DFT-r2SCAN gives LaMgIn (P-62m) a net magnetic moment μ of 0.0 μ_B/atom.
DFT-r2SCAN gives the (121) Ba1 F1 Gd1 O2 surface (Imma) a surface formation energy of 0.8 J/m2.
r2SCAN+rVV10 gives Cd1 F3 In1 (Pnma) a net magnetic moment μ of 0.0 μ_B/atom.
DFT-HSE06 gives Cd1 O5 Sn2 (Cmcm) a mean atomic volume of 14 Å³ per atom.
DFT-HSE06 gives Cr1 Cu1 F6 K2 (Fm3̄m) a calculated minimum direct energy gap of 3.25 eV, a crystallographic density Dx of 3.61 g/cm3 and an energy above the lowest-energy combination of other phases of 50 meV atom⁻¹.
G0W0 with the Bethe-Salpeter equation (from r2SCAN) predicts that SrHfO3 (Pnma) has a calculated optical energy gap from BSE on top of G0W0 of 6.01 eV, a lowest direct exciton energy (G0W0+BSE) of 6.04 eV and a calculated binding energy of the exciton associated with the optical gap of 0.54 eV. Measurements on SrHfO3 (Pnma) find a band gap of 6.1 eV (film, spectroscopic ellipsometry).
DFT-r2SCAN gives Co1 S4 Sc5 (I4/m) a net magnetic moment μ of 0.0 μ_B/atom.
DFT-r2SCAN gives Ni3 Zn9 Zr1 (C2/m) a mean atomic volume of 14 Å³ per atom.
DD-RSH-CAM with spin-orbit coupling predicts that B3 Ba1 Na1 O9 Tl2 (R3) has a calculated DD-RSH-CAM minimum direct gap minus fundamental gap of 0.11 eV.
DFT-HSE06 gives Mg2 O4 Zr1 (C2/m) a calculated minimum direct energy gap of 5.57 eV.
HSE06 with spin-orbit coupling where it matters, at 300 K gives Cd1 Mg1 Te2 (I4̄2d) a HSE06 hole DOS mass of 1.04 m₀.
DFT-HSE06 gives CaHfS3 (Pnma) a calculated electronic band gap of 2.3 eV.
DFT-HSE06 predicts that MgSe (P63/mmc) has a calculated electronic band gap of 3.1 eV. As measured, MgSe (zinc blende, F-43m) has a band gap of 4.05 eV (300 K).
r2SCAN+rVV10 gives Bi1 K3 O1 (P2₁/m) a net magnetic moment μ of 0.0 μ_B/atom.
DFT-HSE06 predicts that Ca2 Ga3 Hf1 La1 O14 Si2 (C2) has a mean atomic volume of 13 Å³ per atom.
r2SCAN, quasi-harmonic to first order predicts that Hf6C2N5 (C2/m) has an average linear CTE at room temperature (r2SCAN) of 6.3 ×10⁻⁶ K⁻¹, a mean αL (r²SCAN, 300–1000 K) of 7.4 ×10⁻⁶ K⁻¹, an average Grüneisen parameter at room temperature (r2SCAN) of 1.61 and a thermal pressure coefficient αK_T at room temperature calculated with r²SCAN of 4.42 MPa/K.